Calculated properties

PBE gives Mo3CrN4 (P-6m2) (+0.8% biaxial strain in the (0001) plane) a V/N of 10 Å³ per atom.

PET-OMat-S (machine-learned potential) predicts that monoclinic ordered K₀.₅Na₀.₅H₂N (Pm) (at 4.5 GPa) has a V/N of 10 Å³ per atom.

LDA predicts that ZrTi2NbSi8 (Pmm2) has a V/N of 14 Å³ per atom.

LDA predicts that trigonal ordered Mg₀.₅Zn₀.₅O (P3m1) has a V/N of 12 Å³ per atom.

MACE-MPA-0 (machine-learned potential) gives ScInGa2O6 (R3) (+1.6% biaxial strain in the (0001) plane) a V/N of 11 Å³ per atom.

In the lab, unstrained MoN (P63mc) shows a volume of 10.01 Å³/atom (diffraction). LDA gives WC-type MoN (P-6m2) (-1% uniaxial strain along [1-100]) a V/N of 10 Å³ per atom.

When CrSb (P63/mmc) is measured, the volume is 19.88 Å³/atom (diffraction). MACE-MPA-0 (machine-learned potential) gives zinc-blende CrSb (F4̄3m) a V/N of 30 Å³ per atom.

MACE-MPA-0 (machine-learned potential) predicts that monoclinic Ga₂AlN₃ (Cm) (-0.75% biaxial strain in the (001) plane) has a V/N of 11 Å³ per atom.

PBE predicts that rhombohedral YAl₃O₆ (R3) has a V/N of 10 Å³ per atom.

PBE predicts that inverse perovskite Sc₃AlN has a V/N of 17 Å³ per atom.

PBEsol gives Al4PAs3 (Amm2) a V/N of 22 Å³ per atom.

PBEsol predicts that orthorhombic TiTaVN₃ (Imm2) has a V/N of 9 Å³ per atom.

As measured, Mg (P63/mmc) at ambient pressure has a volume of 23.79 Å³/atom (diffraction). r²SCAN gives hcp Mg (at 3 GPa) a V/N of 21 Å³ per atom.

PBEsol gives tetragonal La₂ScAlO₆ (P4/mmm) a V/N of 12 Å³ per atom.

PBEsol gives tetragonal PbBi₂Te₄ (I4̄m2) a V/N of 37 Å³ per atom.

GFN1-xTB (tight binding) gives orthorhombic AlB₃N₄ (Imm2) (remark: doubtful: it relaxed to a cell whose proportions differ from the given one's by over 8%) a V/N of 12 Å³ per atom.

PBE predicts that monoclinic ordered Al₀.₇₅Ga₀.₂₅N (C2/m) (at 6 GPa) has a V/N of 9 Å³ per atom.

When CuGaO2 (R-3m) is measured, the volume is 11.32 Å³/atom (diffraction). vdW-DF2 gives 2H delafossite CuGaO₂ a V/N of 12 Å³ per atom.

LDA predicts that MgCdSSe (P3m1) has a V/N of 25 Å³ per atom.

MACE-MPA-0 (machine-learned potential) predicts that hexagonal K₃Ag₃Bi₂ (P6̄m2) has a V/N of 33 Å³ per atom.

PBE+U gives tetragonal Rb₂MgCoF₆ (P4/mmm) a V/N of 14 Å³ per atom.

In experiments on unstrained MgCO3 (R-3c), the volume is 9.32 Å³/atom (diffraction). rSCAN gives calcite-type MgCO₃ (+3.6% uniaxial strain along [11-20]) a V/N of 9 Å³ per atom.

PBE predicts that orthorhombic ordered Cu₂Sb₀.₂₅As₀.₇₅ (Amm2) (+0.5% biaxial strain in the (010) plane) has a V/N of 15 Å³ per atom.

WC gives hexagonal W₂MoN₃ (P6̄m2) a V/N of 10 Å³ per atom.